First-principles data

ZnInGeAs3 in Cm, (51-2) surface | r2SCAN | surface energy 0.63 J/m^2
low-temperature monoclinic bismuth phosphate | r2SCAN | bulk modulus K 108 GPa [expt.: bulk modulus 117 GPa (high-pressure powder X-ray diffraction)]
CrCoPt2 in P4/mmm | r2SCAN | atomic volume 13.9 Å³/atom [expt.: volume 13.66 Å³/atom (diffraction)]
AgScSe2 in P-3m1, neutral selenium-site vacancy (V(Se)), Se-rich | HSE06 | formation energy E_f 2.21 eV